With GGA-PBEsol, we obtain for tetragonal AgCd<sub>2</sub>GaS<sub>4</sub>(100) surface [I-42m] (14.4 Å film) a calculated band gap of 1.14 eV. Experimentally, bulk AgCd2GaS4 (Pmn21) has a band gap of 2.28 eV (single crystal, 297 K, optical absorption edge).
With HSE06, we obtain for monoclinic O<sub>4</sub>Sc<sub>4</sub>Se<sub>4</sub>Ti(001) surface [C2/m] (16.2 Å film) a calculated band gap of 0.00 eV.
With GGA-PBEsol, we obtain for the (110) surface of Ta2MoGa [P4/mmm] (9.4 Å film) a calculated band gap of 0.00 eV.
Calculations on tetragonal NbSnTa(100) surface [I4mm] (12.3 Å film) with HSEsol yield a calculated band gap of 0.00 eV.